First-principles data

Compound  Space group  Case  Method  Result  measured
Ca10AlTi8NbSi10O50  P-1  neutral O vacancy, O-rich  r2SCAN+U  energy of formation 5.84 eV  -
In2Ga4O9  P-3c1, trigonal  -  r2SCAN+rVV10  magnetic moment per atom 0.00 μ_B/atom  -
Tl2Ti4(AsO4)(PO4)5  C2, monoclinic  -  HSE06 hybrid DFT  theoretical smallest direct gap 4.11 eV; theoretical fundamental gap including spin–orbit effects 4.10 eV; volumetric mass density 4.19 g/cm³; energy relative to competing phases 0 meV per atom  -
betaII-lithium manganese silicate  -  -  PBEsol with ACBN0's U's  average p-shell U value of the most electronegative anion from the ACBN0 functional 8.4 eV  -
Pb  Fm-3m  (211) surface  r2SCAN+rVV10  work function Φ 3.84 eV  Pb (Fm-3m): work function 4.02 eV (mean of literature values)
ordered Mg0.5Cd0.5Te  R3m, rhombohedral  -  r2SCAN meta-GGA  cell volume per atom 34.6 Å3/atom  -
ZnCN2 (zinc cyanamide)  I-42d, tetragonal  -  DD-RSH-CAM with spin-orbit coupling  theoretical band gap 6.27 eV  band gap 4.32 eV (indirect gap)
ZnGaAlSe4  I-4, tetragonal  (101) slab  r2SCAN meta-GGA  surface energy σ 0.53 J m-2  -